We ran r²SCAN on intermetallic Y7Mg22 in R3m, #160 and found that its volumetric mass density is 2.61 g/cm^3, its crystal binding energy relative to isolated atoms is 2.33 eV atom⁻¹ and its electronic DOS g(E_F) is 0.696 per eV per atom.

When Fe8Co16Sn7B in Fm-3m is calculated with r²SCAN, the maximum magnetic moment on an individual atom is 3.19 Bohr magnetons, the J_s is 1.34 T, the absolute DOS spin polarization at E_F is 100 % and the E(lowest non-FM order) − E(FM) is 110 meV per magnetic atom.

We ran r2SCANh on Ca7PtGe16O40 in Pm and found that its net magnetization is 0.00 μB/atom.

In the lab, SnI2 (layered 2H-PbI2 type (1T) monolayer, P-3m1) shows a band gap of 2.9 eV (monolayer, film, scanning tunnelling spectroscopy). We ran HSE on tin diiodide in P-3m1, #164 and found that its theoretical minimum direct band gap is 2.33 eV.

When Ca8PtGe15O40 in Cm, #8 (gap: own, wavelength: 589, thickness: 500) is calculated with r2SCAN with independent particles and r2SCANh's gap, the absorption coefficient at 589 nm is 0.00 per μm, the photovoltaic efficiency limit for an absorber thickness of 500 nm is 1.2 % and the independent-particle electronic dielectric constant is 3.67.

We ran r2SCAN+rVV10 on In23SnGeBi23 in Pm and found that its net magnetization is 0.00 μB/atom.

We ran r²SCAN on the (02-21) surface of Ba4Zr3O9(TeO3) in R3m and found that its surface energy per unit area is 0.91 J m⁻².

When SrSnN2 in I-42d is calculated with r²SCAN, the volumetric mass density is 5.72 g/cm^3, the formation energy ΔE_cp relative to the most competing phases is 0 meV atom⁻¹ and the crystal binding energy relative to isolated atoms is 4.15 eV atom⁻¹.

When Li6TeS2 in P3112, #151 is calculated with DD-RSH-CAM, the bandgap calculated with the DD-RSH-CAM functional is 4.34 eV.

We ran r2SCAN+rVV10 on the (021) face of Pt2B (platinum boride) in Cmcm, #63 and found that its surface energy per unit area is 1.69 J m⁻².

When the (001) face of Pd4B (palladium boride) in Pm, #6 is calculated with r²SCAN, the non-dissociative CO2 adsorption energy with the r2SCAN functional is -0.20 eV.

We ran HSE on LiZnAlSb2 (lithium zinc aluminum antimonide) in P-4m2, #115 and found that its theoretical band gap is 1.24 eV.

Experimentally, SnCl2 (Pnma) has a formation enthalpy of -325.1 kJ/mol, or -1.123 eV/atom (298 K). When SnCl2 in P-3m1 is calculated with HSE06+D3, the ΔH_f is -1.06 eV atom⁻¹.

We ran r²SCAN on Nb2Mo7RuB10 (niobium molybdenum ruthenium boride) in P1, #1 and found that its volumetric mass density is 8.48 g/cm^3, its formation energy ΔE_cp relative to the most competing phases is 38 meV atom⁻¹, its crystal binding energy relative to isolated atoms is 6.57 eV atom⁻¹ and its electronic DOS g(E_F) is 0.37 per eV per atom.

When Gd3AuO6 in P-1 is calculated with r²SCAN, the shear modulus is 62 GPa and the Young's modulus of elasticity is 162 GPa.

When intermetallic Rb2Ba3Ag18 in R-3m, #166 is calculated with r2SCAN+rVV10, the cell volume per atom is 24.4 A^3/atom.

When ScSeS in P-1 is calculated with r²SCAN, the ΔH_f is -1.70 eV atom⁻¹.

When the (100) face of Y4RhSe3 (yttrium rhodium selenide) in I4/mmm, #139 is calculated with r²SCAN, the workfunction is 3.14 eV.

We ran band alignment in G0W0 (on r2SCAN's bands) on the (110) LiBa3LaTeO8 surface in Cmcm, #63 (remark: the crystal distorts in a learned potential) and found that its E_vac − E_VBM (G0W0, lowest-energy surface) is 4.78 eV and its E_vac − E_CBM (G_0W_0) is -0.13 eV.

When KSiTe2 in Fmm2 is calculated with derived from HSE06, and from the study of doping limits (r2SCAN, against HSE06's band edges), the Fermi energy range ΔE_F between the two doping limits is 0.82 eV.

We ran r²SCAN on CsScW2O8 (cesium scandium tungsten oxide) in P-3m1, #164 and found that its theoretical minimum direct band gap is 4.69 eV.

When the (011) face of VOsB4 (vanadium osmium boride) in Pmma, #51 is calculated with r²SCAN, the surface energy per unit area is 2.89 J m⁻².

When Zr3AuGa in Pmc21 is calculated with r²SCAN, the bulk modulus K is 122 GPa.

When CaZr2N3 in P-3m1 is calculated with r²SCAN, the shear modulus is 147 GPa and the Young's modulus of elasticity is 354 GPa.